K₄I₃F [Pm-3m, #221] by PBEsol -> θD from elastic constants 150.0 K
β-Sn [I41/amd], +4.5% biaxial strain in the (001) plane, other dimensions held by SevenNet-0 (machine-learned potential) -> E_strain 27.02 meV atom⁻¹, ⟨σ∥⟩ (tension positive) 2.946 GPa
Ir₃Zr [P6₃/mmc, #194] by PBE (remark: doubtful: it includes the strain energy of another functional's geometry) -> ΔHf -0.68 eV per atom
VTaC₂ [P-6m2, #187] by PET-MAD-S 1.6 (machine-learned potential) -> ΔHf -0.53 eV per atom
NaAlSi [P4/nmm], -1% biaxial strain in the (001) plane by PBEsol -> E_strain 1.501 meV atom⁻¹, ⟨σ∥⟩ (tension positive) -1.155 GPa
WC-type tantalum(IV) carbide [P-6m2, #187] by PBEsol -> cell volume per atom 11.3 Å³/atom; vs measured: TaC (Fm-3m): volume 11.04 Å³/atom (diffraction)
Mo₂WTa [P2/m, #10] by optB88-vdW -> ΔHf -0.09 eV per atom
antifluorite Na2Se [Fm-3m], +1% biaxial strain in the (001) plane by PBEsol -> longitudinal sound speed in the polycrystalline material 4.079 km/s, shear sound speed (polycrystalline) 2.387 km/s, θD from elastic constants 264.9 K
LaAuGe [P63mc], +1.6% uniaxial strain along [0001], other dimensions held by r2SCAN+SOC (remark: doubtful) -> density of states within about 0.2 eV of the Fermi energy 0.238 states/eV per atom
LiRhGa2 [Fm-3m] by revTPSS -> density of states within about 0.2 eV of the Fermi energy 0.360 states/eV per atom, Fermi-surface average of vF 8.595 10⁵ m/s
B1 lithium fluoride, (111) plane strained biaxially by +2%, remaining dimensions unchanged by PBEsol -> mean NN distance 2.028 Å, shortest center-to-vertex distance in the F coordination polyhedron 2.028 Å, longest F bond length in the first coordination shell 2.028 Å
sphalerite zinc monoselenide, [001] axis strained by -2.4%, remaining dimensions unchanged by PET-OMat-S (machine-learned potential) -> E_strain 3.344 meV atom⁻¹, uniaxial stress σ (positive in tension) -1.921 GPa